First-principles data

formula; space group; system; method; remark; result; experiment
MnFe2Co2Ni7; Pmmm; under biaxial strain of -2% in the (001) plane; PBE; -; magnetic moment 1.34 μB/atom; -
NbW2MoSe8; Pmm2; -2% [001] uniaxial strain; rev-vdW-DF2; -; "longest distance from Se to its first shell of neighbours 2.582 Å; mean transverse strain 0.410 %"; -
h-BN; -; under biaxial strain of -0.75% in the (0001) plane; LDA; doubtful; hole mass (harmonic mean over directions) 0.884 m_e; -
ordered Si0.5Ge0.5; Ama2; -; GFN1-xTB (tight binding); -; volume 23.1 Å³/atom; -
ordered PtGe0.25Si0.75; Pm; +1% strain along [010], no Poisson relaxation; PBEsol; -; "mean distance to the nearest neighbour 2.432 Å; shortest distance from Pt to its first shell of neighbours 2.407 Å; longest distance from Pt to its first shell of neighbours 2.992 Å"; -
Hf2CN; C2/m; keeping the Nb2CN lattice; r²SCAN; -; density of states within about 0.2 eV of the Fermi level 0.197 states/eV per atom; -
ordered Hg0.25Zn0.75S; P-4m2; under biaxial strain of -2.4% in the (001) plane; Stillinger-Weber (force field); without LO-TO splitting; highest zone-center phonon 469 cm-1; -
MgY2NiAg; Cmmm; under biaxial strain of +3% in the (100) plane; optB88-vdW; doubtful; density of states within about 0.2 eV of the Fermi level 0.790 states/eV per atom; -
K2Mn2Si2O7; P-31m; -; PBE+U; -; magnetic moment 0.00 μB/atom; -
HfWMo2N4; P2/m; +3% [010]/[100] shear strain; PET-OMat-S (machine-learned potential); -; "energy relative to the unstrained cell 4.158 meV/atom; shear stress 4.244 GPa"; -
M'-YTaO4; P2/c; +1.5% biaxial strain in the (100) plane; HSE06@PBE; -; calculated smallest direct gap 6.343 eV; unstrained YTaO4 (C2/c): optical gap = 5.0 eV (single crystal, absorption edge from Tauc plots of polarized transmittance)
NbMoSe4; P-6m2; under biaxial strain of -2.4% in the (0001) plane; GFN1-xTB (tight binding); doubtful: it relaxed to a cell whose proportions differ from the given one's by over 8%; volume 18.0 Å³/atom; -
stannite-type Cu2FeSnSe4; -; under biaxial strain of +1% in the (001) plane; PBEsol; -; "density of states within about 0.4 eV of the Fermi level 0.411 states/eV per atom; largest spin moment on one atom 2.919 μB; energy relative to the unstrained cell 0.969 meV/atom; mean in-plane stress, positive in tension 0.677 GPa"; -
ordered Sc0.5Ga0.5N; R-3m; -; PBEsol; -; volume 10.3 Å³/atom; -
AlB3N4; Imm2; at p = 2 GPa; PBE+D3(BJ); -; calculated band gap 2.00 eV; -
Hf3ZrO8; P-4m2; +1.2% biaxial strain in the (001) plane; PBE; -; strain normal to the (001) plane -0.454 %; -
Al3N2P; P3m1; -; PBE; -; density of states within about 0.2 eV of the Fermi level 0.113 states/eV per atom; -
HfSn2GeO8; Pm; keeping the HfTi2GeO8 lattice; PBEsol; -; "shear modulus (Hill average) 13.53 GPa; Young's modulus (Hill average) 32.84 GPa; Poisson's ratio (Hill average) 0.214; longitudinal speed of sound in a polycrystal 2.737 km/s; transverse speed of sound in a polycrystal 1.652 km/s"; -
Si4N4SO; Cm; -; HSE06; -; calculated smallest direct gap 6.255 eV; -
hcp Mg; -; +2% (0001) biaxial strain, out-of-plane dimension fixed; PW91; -; "density of states within about 0.2 eV of the Fermi level 0.431 states/eV per atom; mean Fermi velocity 10.05 10⁵ m/s; energy relative to the unstrained cell 4.171 meV/atom; mean in-plane stress, positive in tension 1.459 GPa"; -
BiRuAl2O6; R3; -; HSE06; -; calculated band gap 0.00 eV; -
WS2; -; 2D slab, uniaxial Δa/a_0 = +4.5% at fixed transverse dimensions, with a the shortest lattice vector; GFN1-xTB (tight binding); -; lowest optical phonon at the zone centre (negative if imaginary) 293.7 cm⁻¹; -
Hf2CoNi3Si4; C222; under biaxial strain of +1.5% in the (001) plane; RPBE; -; "density of states within about 0.2 eV of the Fermi level 0.559 states/eV per atom; spin polarisation near the Fermi level 5.39 %; largest spin moment on one atom 0.594 μB"; -
ordered Zn3Sb1.5As0.5; R-3m; -; PET-MAD-S 1.6 (machine-learned potential); -; bulk modulus 56 GPa; -
ordered Mg0.5Zn0.5O; Pm; under biaxial strain of +2% in the (010) plane; vdW-DF-cx; -; hole mass (harmonic mean over directions) 0.890 m_e; -
VMo2N3; P-6m2; -; PBE; -; volume 9.8 Å³/atom; -
GaAlNAs; R3m; keeping the GaAlNSb lattice; r2SCAN+rVV10; doubtful; mean Fermi velocity 8.414 10⁵ m/s; -
Hf3Al3C5; P63/mmc; +2% biaxial strain in the (0001) plane, other dimensions held; r²SCAN; -; "density of states within about 0.4 eV of the Fermi level 0.080 states/eV per atom; energy relative to the unstrained cell 16.34 meV/atom; mean in-plane stress, positive in tension 10.53 GPa"; -
ScGaY2N4; P-42m; -; GW (G0W0@PBE); -; calculated smallest direct gap 1.264 eV; -
NaAuRe2O8; I-4; -; PBEsol; -; formation energy -1.42 eV/atom; -
ordered HgMn2Se2.5Te0.5; P3m1; -; SevenNet-l3i5 (machine-learned potential); -; lowest optical phonon at the zone centre (negative if imaginary) 16.75 cm⁻¹; -
TiV3O8; P2/m; +0.5% biaxial strain in the (001) plane; SevenNet-0 (machine-learned potential); -; "energy relative to the unstrained cell 0.354 meV/atom; mean in-plane stress, positive in tension 1.091 GPa"; -